DFT results

r2SCAN+rVV10 predicts that monoclinic CsBi5S8 (C2/m) has a net spin moment of 0.00 Bohr magnetons per atom.
Measurements on NaTaO3 (orthorhombic perovskite, Pnma) find a formation enthalpy of -1378 kJ/mol (powder, 298 K, oxide melt solution calorimetry with thermochemical cycle). r2SCAN+rVV10 predicts that orthorhombic NaTaO3 (sodium tantalum oxide) (Imma) has a formation energy per atom of -2.93 eV per atom.
DFT-r2SCAN gives orthorhombic CsLaNb2O7 (Pmc21) a calculated density of 5.50 g/cm3, a signed distance to the hull of all other phases (positive above) of 2 meV per atom and a cohesive energy of 6.50 eV per atom.
DFT-r2SCAN gives K2Pb2Si2O7 (P-3m1) a formation energy per atom of -2.33 eV per atom.
rev-vdW-DF2 gives rhombohedral KSr3F6 (R-3m) a formation energy per atom of -3.61 eV per atom.
r2SCAN+rVV10, for the best-conducting or the mean polarisation predicts that tetragonal AcGaO (I41/amd) has a lowest plasmon energy ħω_p (highest-conductivity or averaged polarization) of 1.59 eV.
DFT-HSE06 gives triclinic SnSbSF3 (P1) a theoretical energy band gap of 3.40 eV.
DFT-r2SCAN predicts that LiMgPtCu (F-43m) has an average volume per atom of 14.0 Å^3/atom.
DFT-r2SCAN predicts that MoGeSi (I4/mmm) has a theoretical energy band gap of 0.00 eV.
r2SCAN+rVV10 gives monoclinic BaCuSi2P3 (P21/m) an average volume per atom of 21.4 Å^3/atom.
r2SCAN+rVV10 gives trigonal Lu3H4Br2 (P-3m1) a spectral width of the transparent region above the lowest plasmon frequency of 0.00 eV, an energy width of the hyperbolic regime of 0.51 eV, a CIE 1976 a,b chroma of 12, a CIELAB L* of 67, an a* value of -3 and a CIE b* of 11.
r2SCAN+rVV10 gives tetragonal PrAuSb2 (P4/nmm) an average volume per atom of 25.5 Å^3/atom.
DFT-r2SCAN gives tetragonal CsZnTaTe4 (I-4) (remark: without LO-TO splitting) a top zone-centre optical mode of 229 1/cm.
DFT-r2SCAN gives infinite-layer SrCuO2 (P4/mmm) an average volume per atom of 13.2 Å^3/atom.
DFT-r2SCAN gives CsI2Br (Pnma) an average volume per atom of 45.5 Å^3/atom.
DFT-r2SCAN predicts that ZnBe3Se4 (P-43m) has a high-frequency dielectric constant of 5.77, a lowest optical phonon frequency at Γ of 107 1/cm, a highest zone-centre phonon wavenumber with the longitudinal-optical (LO) correction of 564 1/cm and a 1/ε_∞ − 1/ε_0 of 0.0498.